Calculated properties

formula  symmetry  system  theory  remark  result  measured
ZrNbIr2  Amm2  -  rSCAN  doubtful: it includes the strain energy of another functional's geometry  E_form -0.75 eV atom⁻¹  -
Ba3Sn2O7  I4/mmm  -  rigid-ion Morse (force field)  -  ΘD (elastic) 390.3 K  -
Mg4Se3S5  No. 1  -  LDA  -  hole effective mass (harmonic mean over directions) 0.580 m_e  -
HfWC2  No. 166  -  GGA-PBE  -  length of lattice vector a 3.174 Å; c-axis length 15.60 Å; mass density 14.14 g/cm^3; mean distance to the closest neighbouring atom 2.229 Å; distance from carbon to the closest atom in its first coordination shell 2.210 Å; largest C–ligand distance in the first coordination shell 2.286 Å  -
CoPtNi2Si4  No. 6  -  PET-OMat-S (machine-learned potential)  -  frequency of the lowest Γ-point optical mode (negative values denote imaginary frequencies) 108.5 cm-1  -
W3Ag  No. 10  at 7.5 GPa  WC  -  electronic density of states near the Fermi level (within about 0.2 eV) 0.642 states/eV per atom  -
Cu2ZnHfSe4  I-4  -1% uniaxial strain along [001]  GGA-PBEsol  -  electron effective mass m* 0.53 m_e  -
vanadium(III) oxide chloride  No. 59  -  LDA (VWN)  -  magnetic moment per atom 0.67 μB/atom  -
Mn4NiO5  No. 38  -  PBE+U  -  length of lattice vector a 22.04 Å; unit-cell parameter b 3.780 Å; c-axis length 6.210 Å  -
BaTiO3  Amm2  -  GGA-PBE  -  E_form -3.10 eV atom⁻¹  BaTiO3 (P4mm): formation enthalpy = -1660 kJ/mol, or -3.441 eV/atom (298 K, Barin's thermochemical tables)
magnesium dichloride  No. 136  -1% biaxial strain in the (001) plane  GGA-PBE  -  out-of-plane strain normal to (001) 0.794 %  -
nickeline (nickel arsenide)  No. 194  -  GGA-PBE  -  cell volume per atom 14.6 Å3/atom  volume = 14.07 Å³/atom (diffraction)
O3-NaScO2  No. 166  -2.4% uniaxial strain along [0001]  PET-MAD-S 1.6+D3(BJ) (machine-learned potential)  -  energy relative to the unstrained structure 3.419 meV per atom; axial stress under uniaxial loading (tensile positive) -4.051 GPa  -
zinc-blende cadmium(II) sulfide  -  -  PET-OMAD-S (machine-learned potential)  -  bulk modulus B0 60 GPa  CdS (hexagonal, P63mc): bulk modulus = 61.4 GPa (single crystal, 293 K, Reuss value from single-crystal elastic constants)
MnP-type FeAs  Pnma  -  GGA-PBE  -  length of lattice vector a 5.469 Å; unit-cell parameter b 3.276 Å; c-axis length 6.046 Å; mass density 8.019 g/cm^3; mean distance to the closest neighbouring atom 2.337 Å  a = 5.456, c = 6.031 Å (MnP-type (B31) orthorhombic, 4 K, Pnma setting, neutron powder diffraction, on the paper's own axes), density = 7.85 g/cm³ (300 K)
NiGeAs  No. 216  -  GGA-PBE  -  E_form -0.11 eV atom⁻¹  -